(NH4)2Si(NH3)S3·2NH3 (P-1): calculated and measured properties

Volume. Calculations give 9.87 Å³/atom with r²SCAN+rVV10. In the lab it is 10.36 Å³/atom (123 K, diffraction).